{"compound": "monoclinic FeTi2Te3Se", "space_group": "Cm, #8", "method": "vdW-DF-C09", "density of states within about 0.2 eV of the Fermi level [states/eV per atom]": 1.058, "spin polarisation near the Fermi level [%]": -35.53, "largest spin moment on one atom [μB]": 2.587}
{"compound": "trigonal BAl7N8", "space_group": "P3m1, #156", "method": "PBE", "hole mass (harmonic mean over directions) [m_e]": 0.936}
{"compound": "Cu4GaAl7", "space_group": "R3m", "method": "PBE", "density of states within about 0.4 eV of the Fermi level [states/eV per atom]": 0.281}
{"compound": "tetragonal PbSn", "space_group": "P4/mmm, #123", "method": "optB88-vdW", "formation energy [eV per atom]": 0.15}
{"compound": "monoclinic Cr3SnO8", "space_group": "C2/m, #12", "system": "(001) biaxial strain, ε = +1.5%", "method": "LDA", "net magnetic moment [μB per atom]": 0.50}
{"compound": "Cd2SSe", "space_group": "Cm", "system": "Cm order with 44% unlike pairs", "method": "GLLB-SC", "theoretical band gap [eV]": 1.68}
{"compound": "Cu2O", "space_group": "Pn-3m", "system": "+4.5% uniaxial strain along [110]", "method": "GW (G₀W₀@PBE)", "theoretical smallest direct gap [eV]": 0.964, "measured": "unstrained Cu2O (Pn-3m): band gap = 2.17 eV (0 K)"}
{"compound": "K2ClBr", "space_group": "R-3m", "system": "-3% biaxial strain in the (0001) plane", "method": "PBEsol", "volume [Å³ per atom]": 31.4}
{"compound": "Pb3CoIrO6", "space_group": "R-3c", "method": "r2SCAN", "largest spin moment on one atom [μB]": 2.630}
{"compound": "rhombohedral NaNbSe3", "space_group": "R3c, #161", "method": "MACE-MPA-0+D3(BJ) (machine-learned potential)", "lowest optical phonon at the zone centre (negative if imaginary) [cm⁻¹]": 28.52}
{"compound": "tetragonal ordered In0.5Al0.5Sb", "space_group": "P-4m2, #115", "system": "[100] axis strained uniaxially by -1%", "method": "PBE", "theoretical smallest direct gap [eV]": 0.305}
{"compound": "tetragonal Ti3Si5C8", "space_group": "P-4, #81", "system": "in the Zr3Si5C8 lattice", "method": "LDA", "mean electron effective mass [electron masses]": 0.75}
{"compound": "cubic hafnium oxide", "method": "MACE-MPA-0 (machine-learned potential)", "elastic Debye temperature [K]": 483.7, "measured": "HfO2 (P21/c): Debye temperature = 484 K (polycrystal, from elastic constants, from sonic-resonance elastic moduli)"}
{"compound": "rock salt rubidium hydride", "space_group": "Fm-3m, #225", "system": "(001) biaxial strain, ε = +0.75%", "method": "PBE", "remark": "doubtful: the differences between the cells may be largely numerical noise or rounding", "mean electron effective mass [electron masses]": 0.49}
{"compound": "tetragonal B7N6P", "space_group": "I-4m2, #119", "system": "(001) biaxial strain, ε = +1.5%", "method": "PBEsol", "strain normal to the (001) plane [%]": -0.913}
{"compound": "trigonal ordered PtS0.75Se1.25", "space_group": "P3m1, #156", "system": "P3m1 ordered phase, 25% dissimilar pairs", "method": "rev-vdW-DF2", "volume [Å³ per atom]": 19.6}
{"compound": "orthorhombic VTa2NbC4", "space_group": "Pmm2, #25", "system": "under uniaxial strain of -2.25% in the [100] direction, other dimensions fixed", "method": "r2SCAN", "mean distance to the nearest neighbour [Å]": 2.160, "shortest distance from C to its first shell of neighbours [Å]": 2.138, "longest distance from C to its first shell of neighbours [Å]": 2.223}
{"compound": "zinc blende ZnS", "method": "PBEsol", "static dielectric constant": 8.9, "measured": "static permittivity = 8 (sphalerite)"}
{"compound": "cubic K2AuYCl6", "space_group": "Fm-3m, #225", "system": "in the K2AuSbCl6 lattice", "method": "LAK", "remark": "doubtful", "mean electron effective mass [electron masses]": 0.43}
{"compound": "rhombohedral GaAlO3", "space_group": "R-3, #148", "system": "[0001] axis strained uniaxially by +1.2%", "method": "PET-OMAD-S (machine-learned potential)", "energy relative to the unstrained cell [meV/atom]": 1.357, "uniaxial stress, positive in tension [GPa]": 3.853}
{"compound": "beta-copper pyrophosphate", "system": "(100) biaxial strain, ε = +0.5%", "method": "PBEsol", "remark": "not the ground state", "longest distance from Cu to its first shell of neighbours [Å]": 1.980, "strain normal to the (100) plane [%]": -0.343}
{"compound": "C54 titanium disilicide", "space_group": "Fddd, #70", "system": "(001) biaxial strain, ε = -2.4%", "method": "PBE", "volume [Å³ per atom]": 13.6, "measured": "unstrained TiSi2 (Fddd): volume = 14.14 Å³/atom (diffraction)"}
{"compound": "monoclinic Ga2TiO5", "space_group": "C2/c, #15", "system": "[010] axis strained uniaxially by -0.8%", "method": "PET-MAD-S 1.6 (machine-learned potential)", "energy relative to the unstrained cell [meV/atom]": 0.566, "uniaxial stress, positive in tension [GPa]": -2.151}
{"compound": "monoclinic Ti4CN3", "space_group": "C2/m, #12", "system": "under biaxial strain of +2% in the (010) plane, other dimensions fixed", "method": "PBEsol", "theoretical band gap [eV]": 0.00}